{"compound": "AuLi2P", "space_group": "P-3m1", "system": "Au_P⁰, biaxially strained by +1.2% in the (0001) plane (ordered-cell indices), supercell of 72 atoms, chemical potentials of the pure elements", "method": "RPBE+D3", "remark": "doubtful: it includes the strain energy of another functional's geometry", "ΔE_f [eV]": 1.48}
{"compound": "MgO5Zn4(110) slab", "space_group": "I4/mmm", "system": "8.5 Å thin film", "method": "r2SCAN+D3(BJ)-ATM", "theoretical VBM–CBM gap [eV]": 1.70, "measured": "Mg0.2Zn0.8O (wurtzite, P63mc): band gap = 3.58 eV (film, 300 K, UV-Vis transmittance and reflectance)"}
{"compound": "InGa3P3As", "space_group": "P1", "system": "neutral In interstitial, 32-atom cell, from the pure elements", "method": "PET-MAD-S 1.6 (machine-learned potential)", "ΔE_f [eV]": 3.98}
{"compound": "GeSc2Se2Te2", "space_group": "Imm2", "system": "(100) surface, 8.4 Å film", "method": "HSEsol", "theoretical VBM–CBM gap [eV]": 1.00}
{"compound": "D022 VAl3", "space_group": "I4/mmm", "system": "(100) surface, 5.7 Å film", "method": "vdW-DF", "remark": "doubtful: it includes the strain energy of another functional's geometry", "γ_surf [J/m2]": 1.82}
{"compound": "CaH4Rb2(001) slab", "space_group": "I4/mmm", "system": "14.6 Å thin film", "method": "LDA", "E_vac − E_CBM [eV]": 1.52}
{"compound": "NbS4Se4W3", "space_group": "R3m", "system": "2D sheet, thickness 1 layer", "method": "LDA", "remark": "doubtful", "E_vac − E_F [eV]": 5.47}
{"compound": "MoN2Ti", "space_group": "P-6m2", "system": "O_N, on 1 of 18 sublattice sites", "method": "r2SCAN", "mean density of states in a window of roughly ±0.4 eV centred on E_F [states/eV per atom]": 0.281}
{"compound": "1T-titanium diselenide", "system": "V_Ti⁰, periodic cell with 27 atoms", "method": "PBE+D3(BJ)", "mean density of states in a window of roughly ±0.4 eV centred on E_F [states/eV per atom]": 0.427}
{"compound": "tetragonal strontium tungstate", "system": "V_Sr⁰, periodic cell with 24 atoms", "method": "PBE", "theoretical largest gap near E_F [eV]": 4.388, "theoretical occupied-unoccupied gap [eV]": 0.000}
{"compound": "matlockite-type BaClF(100) slab", "system": "8.7 Å thin film", "method": "r2SCAN", "⟨d_NN⟩ [Å]": 2.751, "distance between the top and bottom atomic planes of the slab [Å]": 6.655, "minimum distance between any two atoms [Å]": 2.527}
{"compound": "Ru5Ir", "space_group": "P-6m2", "method": "PBE", "mean density of states in a window of roughly ±0.4 eV centred on E_F [states/eV per atom]": 0.866}
{"compound": "ZrO2 (zirconium dioxide)", "space_group": "Ccce", "system": "F_O, 25% F doping, +1.5% biaxial strain in the (110) plane", "method": "r2SCAN", "remark": "doubtful: the moment doesn't fit the electron count, so bands are partly filled on this k-mesh", "net magnetic moment of the simulation cell (spin only) [μ_B]": 0.867, "maximum site-projected spin moment [μ_B]": 0.432}
{"compound": "SnSi", "space_group": "F-43m", "method": "revPBE", "theoretical VBM–CBM gap [eV]": 0.46}
{"compound": "Al4Ir2NiRu", "space_group": "R-3m", "method": "PBEsol", "length of lattice vector a [Å]": 4.189, "c-axis length [Å]": 20.45, "calculated density [g cm⁻³]": 10.45, "⟨d_NN⟩ [Å]": 2.534, "minimum distance between any two atoms [Å]": 2.519}
{"compound": "C3PbSi3Sn", "system": "2D sheet", "method": "PBEsol", "remark": "doubtful", "E_vac − E_F [eV]": 4.22}
{"compound": "RuO2", "space_group": "I41/amd", "system": "Sb substituting for Ru, 10% Sb", "method": "PBE", "mean density of states in a window of roughly ±0.4 eV centred on E_F [states/eV per atom]": 0.603}
{"compound": "Ba2O6TiZr", "space_group": "Fm-3m", "system": "V_Ba⁰, 40-atom supercell, elemental reference states", "method": "LAK", "remark": "doubtful: it includes the strain energy of another functional's geometry", "ΔE_f [eV]": 9.34}
{"compound": "CGe3(11-20) slab", "space_group": "P-6m2", "system": "3.6 Å thin film", "method": "r2SCAN", "E_vac − E_F [eV]": 4.85}
{"compound": "C4Hf3W", "space_group": "R-3m", "system": "V_C⁰ (next to 6 Hf), 32-atom supercell, elemental reference states", "method": "PBEsol", "remark": "doubtful: it includes the strain energy of another functional's geometry", "ΔE_f [eV]": 1.63}
{"compound": "BN", "space_group": "Fmm2", "method": "PBE", "theoretical direct gap E_g,dir [eV]": 4.498, "measured": "BN (hexagonal layered, P63/mmc): smallest direct gap = 6.36 eV (film, 300 K, photocurrent excitation spectroscopy)"}
{"compound": "Ni", "system": "(111) film, about 12 Å thick", "method": "PBE", "length of lattice vector a [Å]": 2.487, "⟨d_NN⟩ [Å]": 2.471, "thickness between the outermost atoms [Å]": 10.09}
{"compound": "Al2AsP(11-20) slab", "space_group": "R3m", "system": "7.9 Å thin film", "method": "PBE", "γ_surf [J/m2]": 0.77}
{"compound": "C3HfNb2", "space_group": "Immm", "method": "PBEsol", "volume [Å³/atom]": 11.4}
{"compound": "GeSi7", "space_group": "R3m", "method": "GFN1-xTB (tight binding)", "theoretical largest gap near E_F [eV]": 0.473, "theoretical occupied-unoccupied gap [eV]": 0.473}
{"compound": "YInN2", "space_group": "P4/mmm", "method": "r2SCAN", "volume [Å³/atom]": 13.8}
{"compound": "ZnIn2S4 (ZIS)", "system": "V_In⁰ (4-fold site) in a sheet, periodic cell with 28 atoms", "method": "LDA", "remark": "doubtful", "E_vac − E_F [eV]": 6.93}
{"compound": "CdMgSe2", "space_group": "R3m", "method": "r2SCAN+rVV10", "theoretical VBM–CBM gap [eV]": 1.80}
{"compound": "As2Ga3P", "space_group": "Pmn21", "method": "PBEsol", "theoretical VBM–CBM gap [eV]": 0.79}
{"compound": "TiSiO4 (titanium orthosilicate)", "space_group": "I41md", "system": "(110) slab, 8.8 Å thin film", "method": "PBE", "γ_surf [J/m2]": 0.52}
{"compound": "3R-tungsten disulfide", "method": "LDA", "formation energy from the elements [eV atom⁻¹]": -1.04, "measured": "WS2 (C7, P63/mmc): formation enthalpy = -259.4 kJ/mol (298.15 K)"}
{"compound": "AuPd", "system": "(001) surface slab, thickness ≈ 12 Å, indexed as {111} in the underlying cubic cell, Pt substituted for the outermost Pd", "method": "PBEsol", "mean density of states in a window of roughly ±0.2 eV centred on E_F [states/eV per atom]": 0.879}